{"compound": "Pd3Sb", "space_group": "Pm-3m", "system": "on the lattice of Ni3Sb", "method": "GGA-PBEsol", "elastic constant C44 [GPa]": 177.9, "Poisson's ratio (Hill average)": 0.386, "longitudinal speed of sound in a polycrystal [km/s]": 7.045, "transverse speed of sound in a polycrystal [km/s]": 3.035, "elastic Debye temperature [K]": 440.3}
{"compound": "monoclinic MgMn2Hg2Te5", "space_group": "#8", "system": "spin-restricted", "method": "HSE06", "calculated band gap [eV]": 0.00}
{"compound": "A15 V3Sn", "system": "-1.5% biaxial strain parallel to (111)", "method": "CHGNet 0.3.0 (machine-learned potential)", "volume [Å³ per atom]": 15.2, "measured": "unstrained V3Sn (Pm-3n): volume = 15.35 Å³/atom (diffraction)"}
{"compound": "trigonal La3Ga5SnO14", "space_group": "#150", "system": "-1% biaxial strain parallel to (0001)", "method": "HSE06", "calculated band gap [eV]": 5.25, "measured": "unstrained La3Ga5SnO14 (langasite family, P321): band gap = 4.6 eV"}